First-principles data

When a (110) slab of Sc4FeAl3 [P4/mmm, No. 123] (thickness t = 9.1 Å) is calculated with r2SCAN, the average DOS within approximately ±0.2 eV of the Fermi level is 0.686 states/eV per atom, the spin polarization near the Fermi level is -16.83 % and the maximum local spin moment is 2.493 μB.
We ran LDA on a (100) slab of Ti6C2N [P42/mnm, No. 136] (thickness t = 9.9 Å) and found that its average DOS within approximately ±0.2 eV of the Fermi level is 0.718 states/eV per atom.
When a (101) slab of Mo5Ir4Ni [P4/mmm, No. 123] (thickness t = 10.8 Å) is calculated with r2SCAN, the average DOS within approximately ±0.2 eV of the Fermi level is 0.794 states/eV per atom.
When the (100) surface of MnCr2WO8 [Cmmm] (9.5 Å film) is calculated with WC (remark: not the ground state), the average DOS within approximately ±0.2 eV of the Fermi level is 0.439 states/eV per atom, the spin polarization near the Fermi level is 89.73 % and the maximum local spin moment is 4.094 μB.
We ran r2SCAN on a (100) slab of SrMn2C2 [I4/mmm, No. 139] (thickness t = 3.5 Å) and found that its average DOS within approximately ±0.2 eV of the Fermi level is 0.478 states/eV per atom, its spin polarization near the Fermi level is 16.06 % and its maximum local spin moment is 1.765 μB.
We ran HSE06 on a (0001) slab of VMo6 [R-3m, No. 166] (thickness t = 18.8 Å) and found that its average DOS within approximately ±0.2 eV of the Fermi level is 0.439 states/eV per atom.
We ran PBEsol on a (100) slab of Ti4MoIr3 [I4/mmm, No. 139] (thickness t = 8.8 Å) and found that its average DOS within approximately ±0.2 eV of the Fermi level is 0.721 states/eV per atom.
We ran HISS on the (0001) surface of SnTe2 [P-3m1] (22.8 Å film) and found that its average DOS within approximately ±0.2 eV of the Fermi level is 0.428 states/eV per atom.
We ran HSE03 on a (100) slab of Cu5Sn [Cmmm, No. 65] (thickness t = 5.7 Å) and found that its average DOS within approximately ±0.2 eV of the Fermi level is 0.299 states/eV per atom.
When a (10-11) slab of Ni6Zn8Ga [R-3, No. 148] (thickness t = 11.1 Å) is calculated with SOGGA, the average DOS within approximately ±0.2 eV of the Fermi level is 0.531 states/eV per atom.
When a (11-20) slab of ThCd2 [P6/mmm, No. 191] (thickness t = 12.5 Å) is calculated with HISS (remark: doubtful), the average DOS within approximately ±0.2 eV of the Fermi level is 0.708 states/eV per atom.
We ran MS-PBEl on a (11-20) film of Ca2Mg2Cu (about 8 Å thick (on the ordered crystal's own axes)) and found that its average DOS within approximately ±0.2 eV of the Fermi level is 0.795 states/eV per atom.
We ran r2SCAN+SOC on a (001) slab of Y2PtSi [P21/m, No. 11] (thickness t = 14.6 Å) and found that its average DOS within approximately ±0.2 eV of the Fermi level is 0.338 states/eV per atom.
We ran PBEsol+SOC on rock-salt CrN [Fm-3m] (remark: not the ground state) and found that its average DOS within approximately ±0.2 eV of the Fermi level is 1.189 states/eV per atom, its maximum local spin moment is 2.460 μB and its maximum absolute local orbital moment is 0.037 μB. In experiments on CrN (Fm-3m), the ordered moment is 2.4 μB (for Cr, in the orthorhombic phase below the Néel point, by neutron diffraction).
We ran LDA on the (010) surface of Ca2AgCu2 [C2/c] (5.6 Å film) (remark: doubtful) and found that its average DOS within approximately ±0.2 eV of the Fermi level is 0.475 states/eV per atom.
When a (10-11) slab of MgPd6Ga8 [R-3, No. 148] (thickness t = 11.8 Å) is calculated with HSE06, the average DOS within approximately ±0.2 eV of the Fermi level is 0.238 states/eV per atom.
We ran PBEsol on a (010) surface slab of gadolinium monosilicide (approx. thickness 8 Å, Zr instead of the outermost Gd) and found that its average DOS within approximately ±0.2 eV of the Fermi level is 0.627 states/eV per atom, its spin polarization near the Fermi level is -6.21 % and its maximum local spin moment is 7.026 μB.
When a (11-20) slab of Ti2NAs [R3m, No. 160] (thickness t = 7.8 Å) is calculated with r2SCAN, the average DOS within approximately ±0.2 eV of the Fermi level is 0.423 states/eV per atom.
When a (110) surface slab of HfTiNbSn (~12 Å thick) is calculated with HSE06, the average DOS within approximately ±0.2 eV of the Fermi level is 0.657 states/eV per atom.
When the (10-10) surface of Y4PdZn2Al [R-3m] (4.3 Å film) is calculated with HSEsol, the average DOS within approximately ±0.2 eV of the Fermi level is 0.862 states/eV per atom.
We ran WC on stage-1 LiC6 and found that its average DOS within approximately ±0.2 eV of the Fermi level is 0.161 states/eV per atom.
We ran HISS on the (11-20) surface of CoPd4Ni3 [P3m1] (6.6 Å film) and found that its average DOS within approximately ±0.2 eV of the Fermi level is 0.195 states/eV per atom, its spin polarization near the Fermi level is -2.67 % and its maximum local spin moment is 2.438 μB.
We ran r2SCAN on a (100) slab of B19 MoRh [Pmma, No. 51] (thickness t = 6.6 Å) and found that its average DOS within approximately ±0.2 eV of the Fermi level is 1.070 states/eV per atom.
When the (10-10) surface of CoMoAs2 [P63/mmc] (8.9 Å film) is calculated with HSE06, the average DOS within approximately ±0.2 eV of the Fermi level is 0.534 states/eV per atom.
We ran PBEsol on a (10-11) slab of Pd3S2 [R32, No. 155] (thickness t = 8.7 Å) and found that its average DOS within approximately ±0.2 eV of the Fermi level is 0.434 states/eV per atom.
When a (100) slab of Mg4RhCu [I422, No. 97] (thickness t = 9.5 Å) is calculated with WC, the average DOS within approximately ±0.2 eV of the Fermi level is 0.394 states/eV per atom.
When Hf4C2AsTe [P-6m2] is calculated with HSE06, the average DOS within approximately ±0.2 eV of the Fermi level is 0.238 states/eV per atom.
When the (010) surface of RuNi5Al6 [Cmmm] (6.1 Å film) is calculated with LDA, the average DOS within approximately ±0.2 eV of the Fermi level is 0.496 states/eV per atom.
When a (010) surface slab of Nb3MoRu2 (≈13-Å-thick layer, film plane {110} in the underlying cubic frame) is calculated with BLYP, the average DOS within approximately ±0.2 eV of the Fermi level is 0.824 states/eV per atom.
We ran BEEF-vdW on the (11-20) surface of Nb2WTiC4 [R3m] (7.7 Å film) and found that its average DOS within approximately ±0.2 eV of the Fermi level is 0.512 states/eV per atom.
We ran r2SCAN on BaScZn2 [P4/mmm, No. 123] and found that its average DOS within approximately ±0.2 eV of the Fermi level is 0.621 states/eV per atom and its average Fermi velocity is 4.951 10⁵ m/s.
We ran PBEsol on a (110) slab of ScCoCuIn [F-43m, No. 216] (thickness t = 8.8 Å) and found that its average DOS within approximately ±0.2 eV of the Fermi level is 0.784 states/eV per atom and its maximum local spin moment is 0.000 μB.